First-principles data

In<sub>2</sub>AsSb (P3m1)
functional: DFT (PBEsol)
ΔH<sub>f</sub>: -0.1 eV atom⁻¹

tantalum(V) oxide (Ta<sub>2</sub>O<sub>5</sub>) (Pmmn), (010) facet, 13.1-Å-thick slab
functional: DFT (PBE)
mean nearest-neighbour distance: 1.927 Å
separation of the film's two opposite outermost atomic planes: 11.08 Å
minimum atomic pair distance r<sub>min</sub>: 1.885 Å

NbTa<sub>2</sub>CN<sub>2</sub> (P1), neutral C vacancy defect, 36-atom supercell
functional: DFT (PBE)
average nearest-neighbor outward relaxation at the defect site: 0.023 Å
maximum atomic displacement in the host lattice: 0.068 Å

Mg7La (P4/mmm), neutral Mg vacancy (site 3 of 4), under +2% of biaxial strain in the (001) plane, 64-atom cell, La-rich
functional: MACE-MPA-0 (machine-learned potential)
defect formation energy: 0.1 eV

Nb<sub>5</sub>TaP<sub>6</sub> (Imm2)
functional: PET-MAD-S 1.6 (machine-learned potential)
remark: without LO-TO splitting
highest Γ-point phonon frequency: 383 cm⁻¹

dipalladium silicide (Pd<sub>2</sub>Si) (P31m), neutral Si vacancy defect (site 1 of 2), 27-atom supercell
functional: DFT (PBEsol)
density of states within about 0.4 eV of the Fermi energy: 0.333 states/eV per atom

SnSi<sub>2</sub>Ge<sub>3</sub> (I-4m2), neutral Sn vacancy defect, 30-atom supercell
functional: DFT (PBEsol)
average nearest-neighbor outward relaxation at the defect site: -0.493 Å
maximum atomic displacement in the host lattice: 0.587 Å

PbGaY (P-62m), (10-10) facet, 6.6-Å-thick slab
functional: DFT (PBEsol)
calculated E<sub>g</sub>: 0.0 eV

gray antimony (Sb), (0001) facet, 14.7-Å-thick slab
functional: DFT-LDA
remark: doubtful: the k-mesh, or the interpolation on it, may be too coarse
work function Φ: 4.4 eV
measured: Sb (rhombohedral, R-3m): work function 4.6 eV

Pb6S3Se2Te (C2/m), (100) surface, 6.4 Å film
functional: DFT (PBEsol)
calculated E<sub>g</sub>: 0.0 eV

Sc2GaAlO6 (R3), Sn substituting for Ga, 1 in 4
functional: DFT (PBE)
ΔE<sub>sub</sub>: 2.5 eV

O1-NiO2 (P-3m1), sheet, 2 layers
functional: PET-OMat-S+D3(BJ) (machine-learned potential)
cleavage energy E<sub>cl</sub>: 0.5 J/m^2

Ag<sub>2</sub>CS<sub>3</sub> (Cmc2<sub>1</sub>)
functional: DFT (PBE)
Hill-averaged shear modulus G<sub>H</sub>: 8.91 GPa
VRH Young's modulus: 23.98 GPa
highest zone-center phonon frequency of the computed cell: 897.3 cm⁻¹
Poisson's ratio (Hill): 0.346
aggregate compressional wave velocity V<sub>P</sub>: 2.933 km/s
transverse acoustic velocity v<sub>T</sub> in polycrystalline form: 1.425 km/s

NiFeMn (P3m1)
functional: MEAM (force field)
volume: 12 Å3/atom

WNbS<sub>2</sub>Se<sub>2</sub> (Cm), 2D slab, 4-layer-thick film
functional: DFT (PBEsol)
density of states within about 0.2 eV of the Fermi energy: 0.523 states/eV per atom

M'-type lutetium orthotantalate
functional: r2SCAN meta-GGA
volume: 12 Å3/atom
measured: volume 11.92 Å³/atom (diffraction)

diamond-cubic Ge (Fd-3m), (111) surface, 9.8 Å film, hydrogen-capped
functional: DFT (PBEsol)
VBM depth below vacuum: 4.4 eV

GaIn<sub>2</sub>Se<sub>2</sub>S (Cm)
functional: PBE+D3(BJ)
ΔH<sub>f</sub>: -0.5 eV atom⁻¹

Sr<sub>4</sub>BaO<sub>5</sub> (Immm), neutral O vacancy defect (site 2 of 3), 30-atom cell, μ<sub>i</sub> = μ<sub>i</sub>(pure element)
functional: DFT (PBEsol)
defect formation energy: 6.4 eV

Sn<sub>3</sub>GeSi<sub>2</sub> (Imm2), (010) facet, 6.5 Å film with H-terminated surfaces
functional: DFT (PBE)
conduction band minimum below the vacuum level: 4.0 eV

Ga<sub>2</sub>BiYO<sub>6</sub> (R3), neutral Ga vacancy defect (site 1 of 2), 30-atom supercell
functional: DFT (PBE)
net magnetic moment of the simulation cell (spin only): 0.987 Bohr magnetons
largest on-site spin moment: 0.140 Bohr magnetons

HfSSe, 2D slab
functional: r2SCAN meta-GGA
VBM depth below vacuum: 5.9 eV

NbWMoSi6 (I4mm), neutral Mo-on-W antisite, 36-atom cell, from the pure elements
functional: PET-OMAD-S (machine-learned potential)
defect formation energy: -0.5 eV

Ti<sub>2</sub>BaAs<sub>2</sub>O (P4/mmm)
functional: DFT (PBEsol)
a-axis lattice constant: 4.006 Å
cell parameter along the c axis: 7.235 Å
measured: a = 4.046, c = 7.272 Å (powder)